{"compound": "Ti4Ru3Ag", "space_group": "Fmmm", "method": "PBEsol", "atomic volume [Å³ per atom]": 14.7}
{"compound": "IrGe4", "space_group": "Ccce", "method": "PBEsol", "lowest zone-centre optic mode frequency (negative when imaginary) [cm⁻¹]": 71.24}
{"compound": "HgS", "space_group": "P42/mnm", "system": "(001) surface, 12.5 Å film", "method": "LDA", "ionization potential [eV]": 5.75, "experimental value": "HgS (phase not stated): ionisation energy = 5.9 eV (photoelectric threshold)"}
{"compound": "ordered Hf0.5Ti0.5N", "space_group": "R-3m", "system": "N-site C, 1 out of 14", "method": "PBEsol", "ΔE_sub [eV]": 1.61}
{"compound": "(001)-oriented Fe3N2 surface", "space_group": "Pnma", "system": "film thickness 22.0 Å", "method": "AM05", "near-Fermi-level density of states (DOS, window half-width ≈ 0.2 eV) [states/eV per atom]": 0.878, "spin polarisation near the Fermi level [%]": -26.81, "largest on-site spin moment [Bohr magnetons]": 3.014}
{"compound": "Pd8AgZn2", "system": "(010) film, about 10 Å thick (on the ordered crystal's own axes), with Ni for the outermost Pd", "method": "r2SCAN", "near-Fermi-level density of states (DOS, window half-width ≈ 0.2 eV) [states/eV per atom]": 0.625, "spin polarisation near the Fermi level [%]": -30.43, "largest on-site spin moment [Bohr magnetons]": 1.016}
{"compound": "Sc7In", "space_group": "Fm-3m", "system": "neutral Sc vacancy defect (next to 2 In and 10 Sc), 32-atom simulation cell", "method": "r2SCAN", "near-Fermi-level density of states (DOS, window half-width ≈ 0.4 eV) [states/eV per atom]": 1.409}
{"compound": "VMo2TaS8", "space_group": "P3m1", "system": "neutral Ta on the Mo site (site 2 of 2), 36-atom simulation cell", "method": "r2SCAN+D3(BJ)", "mean radial displacement of the defect's first coordination shell (positive outward) [angstrom]": 0.028, "maximum displacement of a host atom from its unrelaxed position [angstrom]": 0.033}
{"compound": "(001)-oriented Y3Co surface", "space_group": "Pnma", "system": "film thickness 6.2 Å", "method": "r2SCAN", "mean NN distance [angstrom]": 2.540, "film thickness measured between the outermost atomic centers [angstrom]": 4.348, "separation of the closest pair of atoms [angstrom]": 2.472}
{"compound": "KCu2BiCl6", "space_group": "P-1", "system": "neutral Ar interstitial defect, 30-atom simulation cell", "method": "HSE06", "calculated largest spacing between adjacent energy levels near the Fermi level [eV]": 3.098, "calculated HOMO-LUMO gap [eV]": 3.098}
{"compound": "Mo3Rh5", "space_group": "Amm2", "system": "neutral Rh vacancy (site 1 of 3), 32-atom cell", "method": "r2SCAN", "mean radial displacement of the defect's first coordination shell (positive outward) [angstrom]": -0.019, "maximum displacement of a host atom from its unrelaxed position [angstrom]": 0.065}
{"compound": "ScAgCuIn", "space_group": "F-43m", "system": "(110) surface, 9.2 Å film", "method": "r2SCAN", "surface energy per unit area [J/m²]": 1.27}
{"compound": "K5AuI4", "space_group": "I4/mmm", "method": "HSE06", "conduction-band effective mass [m_e]": 0.62}
{"compound": "(110)-oriented NbPd3Zn2 surface", "space_group": "P4/mmm", "system": "film thickness 6.0 Å", "method": "PBEsol", "near-Fermi-level density of states (DOS, window half-width ≈ 0.2 eV) [states/eV per atom]": 0.551}
{"compound": "AgBiSBr2", "space_group": "Cmcm", "system": "P substituting for S, 1 in 6", "method": "HSE06+D3(BJ)", "calculated largest spacing between adjacent energy levels near the Fermi level [eV]": 0.907, "calculated HOMO-LUMO gap [eV]": 0.000}
{"compound": "A15 Cr3Si", "system": "Cr-site Mn, 1 out of 24", "method": "r2SCAN", "a [angstrom]": 4.469, "mean dopant-site bond length (CN = 14) [angstrom]": 2.595, "relative change in volume per atom [%]": -0.202}
{"compound": "(11-20)-oriented CaPtZn2 surface", "space_group": "R3m", "system": "film thickness 8.7 Å", "method": "r2SCAN", "work function [eV]": 3.62}
{"compound": "Y6InTe5", "space_group": "C2/m", "system": "neutral Te vacancy defect (site 1 of 3), 36-atom simulation cell", "method": "r2SCAN", "mean radial displacement of the defect's first coordination shell (positive outward) [angstrom]": -0.082, "maximum displacement of a host atom from its unrelaxed position [angstrom]": 0.114}
{"compound": "Cs2TeOF4", "space_group": "Cmcm", "system": "neutral Cs vacancy defect (5-fold site), 32-atom simulation cell", "method": "r2SCAN", "mean radial displacement of the defect's first coordination shell (positive outward) [angstrom]": 0.063, "maximum displacement of a host atom from its unrelaxed position [angstrom]": 0.324}
{"compound": "ordered Mo3Sb0.5As0.5", "space_group": "Pm-3", "method": "SevenNet-0 (machine-learned potential)", "polycrystalline transverse sound velocity [km s⁻¹]": 2.551, "Debye temperature derived from elastic moduli [K]": 339.9}
{"compound": "SnSTe", "space_group": "I4_1md", "system": "Te-site I, 1 out of 8", "method": "PBEsol", "near-Fermi-level density of states (DOS, window half-width ≈ 0.4 eV) [states/eV per atom]": 0.338}
{"compound": "chalcopyrite ZnSnAs2", "space_group": "I-42d", "method": "PBEsol+D3", "atomic volume [Å³ per atom]": 24.3, "experimental value": "volume = 25.04 Å³/atom (diffraction)"}
{"compound": "K3NiO2", "space_group": "P42/mnm", "system": "(100) surface, 12.0 Å film", "method": "r2SCAN", "calculated band gap Eg [eV]": 0.00}
{"compound": "(001)-oriented ZrTiC surface", "space_group": "C2/m", "system": "film thickness 10.8 Å", "method": "r2SCAN", "near-Fermi-level density of states (DOS, window half-width ≈ 0.2 eV) [states/eV per atom]": 0.816}